Calculated properties

orthorhombic Mg$_2$ZnSeS$_2$ (space group Cmc2$_1$, no. 36), against: ZnSe by G0W0 from r²SCAN -> calculated E$_g$^QP (G₀W₀) 4.62 eV
tetragonal CdBe$_4$Te$_5$ (space group I-4m2, no. 119) by G0W0 from r²SCAN -> calculated E$_g$^QP (G₀W₀) 2.92 eV
BaSrInSbO6 (space group F-43m) by G0W0 from r²SCAN -> calculated E$_g$^QP (G₀W₀) 3.56 eV
orthorhombic Cd$_2$ZnS$_3$ (space group Imm2, no. 44) by G0W0 from r²SCAN -> calculated E$_g$^QP (G₀W₀) 2.62 eV
rhombohedral ZnGaAsS (space group R3m, no. 160) by G0W0 from r²SCAN -> calculated E$_g$^QP (G₀W₀) 2.23 eV
rhombohedral zinc cyanamide (space group R-3m, no. 166) by G0W0 from r²SCAN -> calculated E$_g$^QP (G₀W₀) 4.09 eV; vs experiment: ZnCN2 (I-42d): band gap = 4.32 eV (indirect gap)
AgZnGaS3 (space group Cm) by G0W0 from r²SCAN -> calculated E$_g$^QP (G₀W₀) 2.15 eV
orthorhombic Pr(CN$_2$)F (space group Cmcm, no. 63) by G0W0 from r²SCAN (remark: 4f levels left out) -> calculated E$_g$^QP (G₀W₀) 5.14 eV